{"formula": "GaIn3NAs3", "sg": "R3m, #160", "case": "under 4 GPa pressure", "xc": "r2SCAN meta-GGA", "ΔV/V0 [%]": -5.485}
{"formula": "NbV2C2", "sg": "R-3m", "case": "on the lattice of HfV2C2", "xc": "DFT-LDA", "mean density of states in a window of roughly ±0.2 eV centred on EF [states/eV per atom]": 0.582}
{"formula": "Au4BaSb2", "sg": "R-3m, #166", "xc": "r2SCAN meta-GGA", "density [g/cm^3]": 11.21, "⟨dNN⟩ [Å]": 2.854, "unit-cell edge length a [Å]": 4.740, "lattice parameter c [Å]": 26.69, "mean distance d_avg of the 14 nearest atoms from the Ba site [Å]": 3.638}
{"formula": "AlFe2Ge", "sg": "Fmm2, #42", "xc": "DFT (PBEsol)", "magnetic moment [μ_B/atom]": 0.03}
{"formula": "scheelite-type potassium tetraoxotechnetate(VII)", "case": "(001) in-plane biaxial strain of -1.6%", "xc": "rSCAN", "volume per atom [Å3/atom]": 16.3, "measured": "unstrained KTcO4 (I41/a): volume = 16.99 Å³/atom (diffraction)"}
{"formula": "SrZnBiF", "sg": "P4/nmm", "case": "+0.5% biaxial strain in the (001) plane", "xc": "r2SCAN+SOC", "volume per atom [Å3/atom]": 22.9}
{"formula": "Ga4NiCo2Ir", "sg": "R-3m, #166", "xc": "DFT (PBEsol)", "remark": "without LO-TO splitting", "maximum zone-center phonon frequency (no LO-TO splitting) [cm⁻¹]": 229}
{"formula": "MoWSi4", "sg": "P4/nmm", "xc": "PBEsol+DMFT", "maximum PM-phase persistent d-shell moment [Bohr magnetons]": 0.000, "maximum equal-time d-shell moment [Bohr magnetons]": 1.664, "QP mass enhancement": 1.028}
{"formula": "Al5Co4Mo", "sg": "P4/mmm, #123", "xc": "DFT (PBEsol)", "mean density of states in a window of roughly ±0.2 eV centred on EF [states/eV per atom]": 0.644, "Voigt–Reuss–Hill shear modulus [GPa]": 94.44, "E_VRH [GPa]": 243.4, "elastic stiffness c11 [GPa]": 278.5, "elastic stiffness c12 [GPa]": 153.8, "elastic stiffness c13 [GPa]": 152.2}
{"formula": "PtLi4O4", "sg": "I4/m, #87", "xc": "HISS", "remark": "doubtful: it relaxed to a cell whose proportions differ from the given one's by over 8%", "lowest zone-center optical phonon frequency (negative if imaginary) [cm⁻¹]": 158.8}
{"formula": "SrFeAlSe4", "sg": "P4/nbm", "case": "at 2 GPa", "xc": "PBEsol+DMFT", "maximum PM-phase persistent d-shell moment [Bohr magnetons]": 3.207, "maximum equal-time d-shell moment [Bohr magnetons]": 3.317}
{"formula": "CrMnB4", "sg": "P6/mmm, #191", "xc": "PET-OMat-S (machine-learned potential)", "E_f [eV per atom]": -0.31}
{"formula": "Cd3Sn2SeTe4", "sg": "Cm, #8", "xc": "PET-MAD-S 1.6 (machine-learned potential)", "remark": "without LO-TO splitting", "maximum zone-center phonon frequency (no LO-TO splitting) [cm⁻¹]": 192}
{"formula": "Mo2Ti2N3", "sg": "I4/mmm, #139", "xc": "DFT (PBEsol)", "E_f [eV per atom]": -1.27}
{"formula": "Ag3Lu2Y", "sg": "P4/mmm, #123", "xc": "SevenNet-l3i5 (machine-learned potential)", "volume per atom [Å3/atom]": 23.2}
{"formula": "Ni4Pd3", "sg": "Imm2, #44", "case": "nonmagnetic calculation", "xc": "HISS", "computed E_gap [eV]": 0.00}
{"formula": "AgIr4Ta3", "sg": "P4/mmm, #123", "xc": "N12-SX", "computed E_gap [eV]": 0.00}
{"formula": "NiGeSe2", "sg": "P4/nmm, #129", "xc": "r2SCAN+rVV10", "E_f [eV per atom]": 0.03}
{"formula": "BaSr3Ti4O12", "sg": "Amm2", "xc": "MACE-MPA-0 (machine-learned potential)", "volume per atom [Å3/atom]": 12.6}
{"formula": "MgRuCo2C", "sg": "P4/mmm", "xc": "DFT (PBEsol)", "bulk elastic modulus [GPa]": 183}
{"formula": "GaNiMgO4", "sg": "Imma, #74", "case": "(100) in-plane biaxial strain of +0.5%", "xc": "PBEsol+DMFT", "maximum PM-phase persistent d-shell moment [Bohr magnetons]": 0.960, "maximum equal-time d-shell moment [Bohr magnetons]": 1.373, "QP mass enhancement": 3.929}
{"formula": "Al6AsN5", "sg": "Cm, #8", "xc": "DFT (PBEsol)", "E_f [eV per atom]": -1.12}
{"formula": "WNb6TaC4", "sg": "P3m1, #156", "case": "under 2 GPa pressure", "xc": "r2SCAN+SOC", "mean density of states in a window of roughly ±0.4 eV centred on EF [states/eV per atom]": 0.375}
{"formula": "pyrite-type platinum diphosphide", "sg": "Pa-3, #205", "xc": "DFT-LDA", "computed smallest direct gap [eV]": 1.565}